First-principles data

| compound | symmetry | experiment | method | remark | result |
|---|---|---|---|---|---|
| BaO6Br2 | C2/c | volume 17.99 Å³/atom (diffraction) | HSE | - | volume per atom 18.8 Å3/atom |
| Bi3Na4Rb8As | Imm2 | - | HSE | doubtful: it includes the strain energy of another functional's geometry | formation energy referenced to the P63/mmc phases of Rb2NaBi and Rb2NaAs 7.735 meV/atom |